[r²SCAN] NbTcO4 (Pc): volume = 11.3 Å³ per atom
[HSE06] EuB4O7 (C2): band gap by HSE06 = 4.79 eV
[r2SCAN+rVV10] ordered Cs0.5K0.5H (P4/nmm): density = 2.55 g/cm³, cohesive energy = 1.84 eV/atom
[r²SCAN] Ni2VB4 (Immm): density = 6.38 g/cm³, energy above competing phases = 0 meV/atom, cohesive energy = 6.01 eV/atom, states at Fermi level = 0.50 per eV per atom
[r2SCAN+U] RuMnO4 (I4_1md): density = 6.11 g/cm³
[r²SCAN] CrNiF6 (Fm-3m): largest atomic moment = 1.69 μB, magnetisation = 0.43 T, lead of parallel spins over the best other order = 31 meV per magnetic atom
[r2SCAN+rVV10] AlScCO (P-3m1): volume = 11.6 Å³ per atom; vs experiment: AlScCO (R-3m): volume = 11.55 Å³/atom (293 K, diffraction)
[r2SCAN+rVV10] MoRb3I3Br3 (R3c): largest atomic moment = 2.21 μB, magnetisation = 0.00 T, lead of parallel spins over the best other order = -2 meV per magnetic atom
[r2SCAN+rVV10] SnBiI2 (R-3m): volume = 39.6 Å³ per atom
[r2SCAN+U] SmNiO3 (Pnma): density = 7.80 g/cm³, energy above competing phases = -32 meV/atom
[HSEsol] Zr3Sr3Se2S4 (P-62m): density = 5.33 g/cm³, energy above competing phases = 257 meV/atom
[r²SCAN] EuSeO4 (I4_1/a): formation energy = -1.80 eV per atom
[r²SCAN] LiPr2OsO6 (P21/c): bulk modulus = 116 GPa
[r²SCAN] MnNaSe2 (Pm): density = 3.90 g/cm³, energy above competing phases = 170 meV/atom, cohesive energy = 3.18 eV/atom
[r2SCAN+U] MgMoO6Se (P2_1): volume = 14.4 Å³ per atom
[PBE] FeGdSi (P4/nmm): largest atomic moment = 7.00 μB, magnetisation = 0.00 T, size of the spin polarisation at Fermi level = 0.0 %, lead of parallel spins over the best other order = -6 meV per magnetic atom; vs experiment: saturation moment per atom = 2.37 μB (PbFCl type)